In experiments on Li3N (hexagonal alpha-Li3N, P6/mmm), the band gap is 2.18 eV (single crystal, optical measurement). Li₃N (trilithium nitride) (R3m, #160) was studied in DFT-HSE06, where its calculated energy band gap equals 2.5 eV.
Within DFT-r2SCAN, K₂TcOF₄ (P4/mmm, #123) is found to have a maximum local magnetic moment of 1.67 Bohr magnetons and a magnetisation μ_0M of 0.26 T.
Cs₂ZnMnO₄ (Pc, #7) was studied in r2SCAN+U, where its ρ equals 5.17 g/cm^3 and its E_hull (compound itself excluded from the hull) equals 119 meV atom⁻¹.
Within r2SCAN+rVV10, Li₂BaS₂ (P3̄m1, #164) is found to have a magnetic moment of 0.0 μ_B/atom.
ScMnCo₄Al₂ (I4₁/amd, #141) was studied in DFT-r2SCAN, where its maximum local magnetic moment equals 3.17 Bohr magnetons, its magnetisation μ_0M equals 0.00 T, its absolute spin polarisation at the Fermi level equals 0.0 % and its E(lowest non-FM order) − E(FM) equals -9 meV per magnetic atom.
Within DFT-r2SCAN, CaFe₂SnO₆ (C2/c, #15) is found to have a mean atomic volume of 13 Å3/atom.
Within DFT-PBE, K2PtP2 (Cmcm) is found to have a mean atomic volume of 29 Å3/atom.
Within DFT-r2SCAN, LaRh₂Zn (Cmcm, #63) is found to have a magnetic moment of 0.0 μ_B/atom.
Within r2SCAN+rVV10, Pb5Ti2O9 (Imm2) is found to have a mean atomic volume of 16 Å3/atom.
ScB3C (Cmmm) was studied in DFT-r2SCAN, where its magnetic moment equals 0.0 μ_B/atom.
Within r2SCAN+rVV10, BiSn₂Se₂Br₃ (Cmc2₁, #36) is found to have a ρ of 5.58 g/cm^3, an E_hull (compound itself excluded from the hull) of 43 meV atom⁻¹ and a cohesive energy of the solid of 3.04 eV per atom.
NaCuMn₂O₆ (Cm, #8) was studied in r2SCAN+rVV10, where its mean atomic volume equals 12 Å3/atom.